Calculated properties

Within r2SCAN+D3(BJ), thiourea (CH4N2S) (Pnma) (at 4.5 GPa) (remark: without LO-TO splitting) is found to have a top zone-centre optical mode of 3539 cm^-1. Experimentally, CH4N2S (Pnma) at ambient pressure has a highest zone-centre phonon of 3377 cm⁻¹ (powder, FTIR transmission). ZrRhAu (#107) was studied in MACE-MPA-0 (machine-learned potential) (remark: without LO-TO splitting), where its top zone-centre optical mode equals 158 cm^-1. Within MACE-MPA-0 (machine-learned potential), Ni₃AgCu₂Sb₂ (#160) (remark: without LO-TO splitting) is found to have a top zone-centre optical mode of 175 cm^-1. Mg₂TaN₃ (#15) was studied in MACE-MPA-0 (machine-learned potential) (remark: without LO-TO splitting), where its top zone-centre optical mode equals 702 cm^-1. Within PET-MAD-S 1.6 (machine-learned potential), K₂MgGeS₄ (#121) (remark: without LO-TO splitting) is found to have a top zone-centre optical mode of 393 cm^-1. CdHgSSe (#156) (-2.4% equibiaxial strain in (0001)) was studied in Stillinger-Weber (force field) (remark: without LO-TO splitting), where its top zone-centre optical mode equals 366 cm^-1. RuNi₂Ga (#123) was studied in DFT (LDA) (remark: without LO-TO splitting), where its top zone-centre optical mode equals 285 cm^-1. Within MACE-MPA-0 (machine-learned potential), Sc₂FeGe₄Sn₂ (#139) (remark: without LO-TO splitting) is found to have a top zone-centre optical mode of 214 cm^-1. Ba₂MgCd₄Al₃ (#115) was studied in MACE-MPA-0 (machine-learned potential) (remark: without LO-TO splitting), where its top zone-centre optical mode equals 200 cm^-1. Within PET-OMat-S (machine-learned potential), Ta₂NbSbO₁₀ (#8) (remark: without LO-TO splitting) is found to have a top zone-centre optical mode of 940 cm^-1. Pt₅NiAu₄ (#123) was studied in PET-OMat-S (machine-learned potential) (remark: without LO-TO splitting), where its top zone-centre optical mode equals 232 cm^-1. Ba₂TlPCl₂ (#187) was studied in MACE-MPA-0 (machine-learned potential) (remark: without LO-TO splitting), where its top zone-centre optical mode equals 236 cm^-1. Within SevenNet-l3i5 (machine-learned potential), Rb₂PdF₃I (#38) (remark: without LO-TO splitting) is found to have a top zone-centre optical mode of 415 cm^-1. Within DFT-PBEsol, ZrGeSi4N8 (I-4) (remark: without LO-TO splitting) is found to have a top zone-centre optical mode of 934 cm^-1. Within PET-OMat-S (machine-learned potential), Cd₇STe₆ (#119) (remark: without LO-TO splitting) is found to have a top zone-centre optical mode of 218 cm^-1. MgSc₂Rh (#123) was studied in MACE-MPA-0 (machine-learned potential) (remark: without LO-TO splitting), where its top zone-centre optical mode equals 215 cm^-1. Within SevenNet-0 (machine-learned potential), Y₂ScIrIn₃Sn₂ (#38) (remark: doubtful: it relaxed to a cell whose proportions differ from the given one's by over 8%; without LO-TO splitting) is found to have a top zone-centre optical mode of 173 cm^-1. Mg₃AlN₃ (#194) was studied in DFT-r2SCAN (remark: without LO-TO splitting), where its top zone-centre optical mode equals 1020 cm^-1. IrIn₂ (#225) was studied in MACE-MPA-0 (machine-learned potential) (remark: without LO-TO splitting), where its top zone-centre optical mode equals 140 cm^-1. Ca4S3 (R-3m) was studied in DFT-PBEsol (remark: without LO-TO splitting), where its top zone-centre optical mode equals 286 cm^-1. Cu₈Sn₃ (#12) was studied in SevenNet-0 (machine-learned potential) (remark: without LO-TO splitting), where its top zone-centre optical mode equals 192 cm^-1. KLi2IrH6 (P-3m1) was studied in DFT (LDA) (remark: without LO-TO splitting), where its top zone-centre optical mode equals 2097 cm^-1. Within DFT-HSE06, LiNi2Al (P4/mmm) (remark: without LO-TO splitting) is found to have a top zone-centre optical mode of 471 cm^-1. Co₃Al₂B₂ (#65) was studied in MACE-MPA-0 (machine-learned potential) (remark: without LO-TO splitting), where its top zone-centre optical mode equals 801 cm^-1.